First-principles data

compound & symmetry & system & functional & computed bandgap [eV] & experiment \\
\hline
Fe-Co-Ni compound FeCo6Ni5 & P3m1, trigonal & - & DFT (r2SCAN) & 0.0 & - \\
PtPd2NiSi4 (platinum palladium nickel silicide) & P4mm, tetragonal & (001) in-plane biaxial strain of -1.2% & DFT (PBEsol) & 0.0 & - \\
NaLiBa2As2 (sodium lithium barium arsenide) & P-62m, hexagonal & (10-10) in-plane biaxial strain of -1.5% & HSE06@PBE & 1.3 & - \\
monoclinic zirconia & P21/c, monoclinic & - & DFT (PBE) & 3.5 & band gap = 5.5 eV \\